First-principles data

[PBE+D3(BJ)] ZrSnS3Se [No. 156], under an applied pressure of 4.5 GPa: mean atomic volume = 21 A^3/atom
[PBE] trigonal Se [No. 152]: theoretical density = 4.531 g/cm^3, mean nearest-neighbour (NN) spacing = 2.407 Å, c-axis length = 5.056 Å, mean distance between the selenium site and the 2 closest atoms = 2.407 Å; vs expt.: density 4.79 g/cm³ (hexagonal (metallic)), a = 4.364, c = 4.959 Å (gray, hexagonal)
[PBEsol] Ga4Al2N3P3 [No. 8]: a-axis length = 12.97 Å, unit cell dimension b = 3.507 Å, c-axis length = 8.322 Å, theoretical density = 4.262 g/cm^3, mean nearest-neighbour (NN) spacing = 2.063 Å, angle β between the conventional lattice vectors a and c = 105.7 deg
[SevenNet-l3i5 (machine-learned potential)] Co6GeSi5 [No. 25] (remark: without LO-TO splitting): maximum zone-center phonon frequency (no LO-TO splitting) = 401 cm-1
[PET-MAD-S 1.6 (machine-learned potential)] Ruddlesden-Popper Sr2MoO4, uniaxially strained by +1.2% along [110]: mean atomic volume = 14 A^3/atom
[SevenNet-l3i5 (machine-learned potential)] Ag3Cu9Sn4 [Pm]: mean atomic volume = 16 A^3/atom
[MACE-MPA-0 (machine-learned potential)] Lu2SSe2 [No. 187]: mean atomic volume = 28 A^3/atom
[SevenNet-0 (machine-learned potential)] ordered GeS0.5Se1.5 [No. 5], +1.2% (001) biaxial strain: mean atomic volume = 29 A^3/atom
[PET-OMat-S (machine-learned potential)] cubic CaTiO3 [Pm-3m], -1% biaxial strain in the (001) plane: mean atomic volume = 12 A^3/atom; vs expt.: unstrained CaTiO3 (Pnma): volume 11.17 Å³/atom (298 K, diffraction)
[PBE+D3(BJ)] AlB7N8 [No. 44], under an applied pressure of 4 GPa: a-axis length = 2.567 Å, unit cell dimension b = 23.90 Å, c-axis length = 4.517 Å, theoretical density = 2.573 g/cm^3, mean nearest-neighbour (NN) spacing = 1.472 Å, minimum distance from Al to its nearest neighbors = 1.610 Å
[PBE+D3] trigonal Te [P3221] (remark: without LO-TO splitting): maximum zone-center phonon frequency (no LO-TO splitting) = 129 cm-1; vs expt.: highest zone-centre phonon 141 cm⁻¹ (Raman at room temperature)
[rSCAN] FePTe3, freestanding sheet: electron affinity = 4.7 eV
[GW (G0W0@LDA)] LiMgF3 [No. 221]: calculated energy band gap = 7.3 eV
[PBE] ordered Sn0.375Si0.625 [No. 15]: mean atomic volume = 26 A^3/atom
[PBEsol] Ti3VSi8 [No. 21]: a-axis length = 8.108 Å, unit cell dimension b = 8.443 Å, c-axis length = 4.710 Å, theoretical density = 4.318 g/cm^3, mean nearest-neighbour (NN) spacing = 2.494 Å, minimum distance from Ti to its nearest neighbors = 2.511 Å
[PBEsol] MnAl2Te4 [No. 42], (001) biaxial strain, ε_∥ = -2.4%, ε_⊥ = 0: maximum site-projected spin moment = 3.943 Bohr magnetons
[revTPSS] ordered Ga0.75Al0.25N [No. 38]: m_h* (harmonic average over directions) = 0.455 m0
[r²SCAN] VPtS2Se2 [C2/m]: DOS near E_F (about ±0.2 eV) = 0.414 states/eV per atom, spin polarization near E_F = 60.26 %, maximum site-projected spin moment = 1.483 Bohr magnetons
[PET-MAD-S 1.6 (machine-learned potential)] Ga3Al3N4P2 [No. 8], -3.6% (001) biaxial strain: mean atomic volume = 13 A^3/atom
[PBE] δ-Pd2Al3 [No. 164], (11-20) biaxial strain, ε_∥ = +3%, ε_⊥ = 0: DOS near E_F (about ±0.2 eV) = 0.243 states/eV per atom
[PBEsol] Sn3Ge3N8 [Pm], -1.5% biaxial strain in the (001) plane (remark: doubtful): m_h* (harmonic average over directions) = 1.839 m0
[PBE] TiMo [No. 65], uniaxially strained by +1% along [010]: a-axis length = 3.164 Å, unit cell dimension b = 4.713 Å, c-axis length = 4.288 Å, theoretical density = 7.468 g/cm^3, mean nearest-neighbour (NN) spacing = 2.664 Å, minimum distance from Ti to its nearest neighbors = 2.664 Å
[GFN1-xTB (tight binding)] B1 InN (remark: without LO-TO splitting): maximum zone-center phonon frequency (no LO-TO splitting) = 257 cm-1; vs expt.: InN (F-43m): highest zone-centre phonon 457 cm⁻¹ (film, Raman scattering)
[rev-vdW-DF2] ordered NiGe0.5Si0.5 [No. 4]: DOS near E_F (about ±0.2 eV) = 0.386 states/eV per atom
[PBE] GeSe, freestanding sheet (remark: doubtful): unit cell dimension b = 4.270 Å
[PBEsol] Al2S3 [No. 9], -3% (001) biaxial strain: mean atomic volume = 20 A^3/atom
[SevenNet-l3i5 (machine-learned potential)] ZrTa2Si6 [C222]: mean atomic volume = 15 A^3/atom
[LDA] Zn3CTe [No. 47]: DOS near E_F (about ±0.2 eV) = 0.208 states/eV per atom
[SevenNet-0 (machine-learned potential)] LuYIn4Ga2 [No. 25]: VRH shear modulus G = 11.10 GPa, polycrystalline Young's modulus (Hill) = 31.13 GPa
[r²SCAN] ZrPtNi2Si4 [No. 6]: a-axis length = 5.100 Å, unit cell dimension b = 3.524 Å, c-axis length = 6.685 Å, theoretical density = 7.361 g/cm^3, mean nearest-neighbour (NN) spacing = 2.363 Å, angle β between the conventional lattice vectors a and c = 104.3 deg
[PET-OMAD-S+D3(BJ) (machine-learned potential)] ordered Mg0.5Cd0.5Cl2, freestanding sheet, in-plane uniaxial ε = +4%, ⊥ shortest lattice translation: min. optical phonon freq. at Γ (imag. as negative) = 66.89 cm-1
[r²SCAN+rVV10] Ga2PN [No. 115], under an applied pressure of 4 GPa: calculated energy band gap = 0.0 eV